| crystal | symmetry | functional | atomic volume [Å³/atom] | observed |
|---|---|---|---|---|
| Ti₂Ag | No. 139 | r2SCAN+D3 | 16.7 | - |
| KEuGeS₄ | No. 4 | B3LYP | 28.3 | volume = 25.33 Å³/atom (167 K, diffraction) |
| copper(II) metaarsenite | No. 135 | r2SCAN+rVV10 | 14.4 | volume = 14.65 Å³/atom (diffraction) |
| A15 V3Sn | Pm-3n | DFT (LDA) | 14.3 | volume = 15.39 Å³/atom (diffraction) |
| KY(TeO₃)₂ | No. 62 | DFT-r2SCAN | 17.6 | volume = 17.39 Å³/atom (298 K, diffraction) |
| Tb₃Fe₅O₁₂ garnet | - | DFT-PBE | 12.1 | volume = 12.02 Å³/atom (diffraction) |
| B2 cobalt aluminide | - | vdW-DF2 | 12.1 | - |
| silver iodate | No. 29 | revPBE+D3 | 15.6 | volume = 15.94 Å³/atom (diffraction) |
| pyrite-type osmium diselenide | - | revPBE | 18.3 | volume = 17.52 Å³/atom (diffraction) |
| beryllium bromide | No. 72 | HSE06+D3 | 25.9 | volume = 26.77 Å³/atom (diffraction) |
| C15 LaPt₂ | No. 227 | revPBE+D3 | 19.2 | volume = 19.63 Å³/atom (diffraction) |
| demicheleite-(I) (BiSI) | Pnma | revTPSS | 31.0 | volume = 29.62 Å³/atom (diffraction) |
| monoclinic CuO | C2/c | HSE06+D3 | 10.0 | volume = 10.11 Å³/atom (diffraction) |
| mercurous fluoride | No. 139 | DFT-PBEsol | 18.4 | volume = 18.25 Å³/atom (diffraction) |
| fct iron platinum | - | DFT-PBEsol | 13.3 | volume = 13.70 Å³/atom (diffraction) |
| BaAg₂SnS₄ | No. 23 | vdW-DF-cx | 24.4 | volume = 24.78 Å³/atom (diffraction) |
| LaOs₄Sb₁₂ | No. 204 | r2SCAN0 | 23.5 | - |
| mercury(I) sulfate | No. 13 | DFT-PBEsol | 17.0 | volume = 16.61 Å³/atom (diffraction) |
| Heusler Co2TiAl | Fm-3m | MACE-MPA-0 (a learned potential that was trained on PBE), at its own relaxed structure and not DFT's | 12.4 | - |
| K2O2 | Cmce | r2SCANh | 18.7 | volume = 19.10 Å³/atom (diffraction) |
| platinum | - | PBE+D3 | 15.2 | volume = 15.08 Å³/atom (diffraction) |
| BaCuSF | P4/nmm | B3LYP | 20.2 | - |
| aluminum arsenide | - | RPBE | 24.0 | volume = 22.67 Å³/atom (diffraction) |
| skutterudite CoAs3 | Im-3 | OFR2 | 17.0 | volume = 17.26 Å³/atom (diffraction) |